Calculated properties

Cu2SnSe2S (Cmc2_1) by r²SCAN (remark: without scattering by electrons) → lattice thermal conductivity κ_a at 300 K from r2SCAN BTE calculations 5.13 W m⁻¹ K⁻¹, lattice thermal conductivity along the b axis at 300 K (BTE, r2SCAN) 5.43 W m⁻¹ K⁻¹, κ_ph ∥ c (300 K, BTE, r2SCAN) 5.94 W m⁻¹ K⁻¹, isotropic average of the lattice thermal conductivity tensor at 300 K without isotopic disorder (phonon Boltzmann equation, r2SCAN meta-GGA) 5.55 W m⁻¹ K⁻¹, lattice thermal conductivity along the most conductive direction at 300 K (BTE, r2SCAN) 5.94 W m⁻¹ K⁻¹
CuInSiSe4 (I-4) by r2SCAN+rVV10 → lattice thermal conductivity κ_a at 300 K from r2SCAN BTE calculations 4.43 W m⁻¹ K⁻¹, lattice thermal conductivity along the b axis at 300 K (BTE, r2SCAN) 4.43 W m⁻¹ K⁻¹, κ_ph ∥ c (300 K, BTE, r2SCAN) 6.23 W m⁻¹ K⁻¹, mean free path above which phonons carry half of the heat at 300 K (Boltzmann transport, r²SCAN) 100.8 nm, isotropic average of the lattice thermal conductivity tensor at 300 K without isotopic disorder (phonon Boltzmann equation, r2SCAN meta-GGA) 5.08 W m⁻¹ K⁻¹, relative weight of four-phonon processes in the scattering of heat-conducting phonons at 300 K (r2SCAN Boltzmann transport) 13.0 %
neodymium aluminate (R-3c) by r²SCAN → lattice thermal conductivity κ_a at 300 K from r2SCAN BTE calculations 6.64 W m⁻¹ K⁻¹, lattice thermal conductivity along the b axis at 300 K (BTE, r2SCAN) 6.64 W m⁻¹ K⁻¹, κ_ph ∥ c (300 K, BTE, r2SCAN) 10.13 W m⁻¹ K⁻¹, mean free path above which phonons carry half of the heat at 300 K (Boltzmann transport, r²SCAN) 4.9 nm, isotropic average of the lattice thermal conductivity tensor at 300 K without isotopic disorder (phonon Boltzmann equation, r2SCAN meta-GGA) 7.85 W m⁻¹ K⁻¹, relative weight of four-phonon processes in the scattering of heat-conducting phonons at 300 K (r2SCAN Boltzmann transport) 10.7 %; vs experimental value: thermal conductivity 7.5 W/(m K) (295 K)
Cu2ZrSe2S (C2/m) by r²SCAN → lattice thermal conductivity κ_a at 300 K from r2SCAN BTE calculations 1.55 W m⁻¹ K⁻¹, lattice thermal conductivity along the b axis at 300 K (BTE, r2SCAN) 2.07 W m⁻¹ K⁻¹, κ_ph ∥ c (300 K, BTE, r2SCAN) 1.14 W m⁻¹ K⁻¹, mean free path above which phonons carry half of the heat at 300 K (Boltzmann transport, r²SCAN) 36.8 nm, isotropic average of the lattice thermal conductivity tensor at 300 K without isotopic disorder (phonon Boltzmann equation, r2SCAN meta-GGA) 1.62 W m⁻¹ K⁻¹, relative weight of four-phonon processes in the scattering of heat-conducting phonons at 300 K (r2SCAN Boltzmann transport) 14.3 %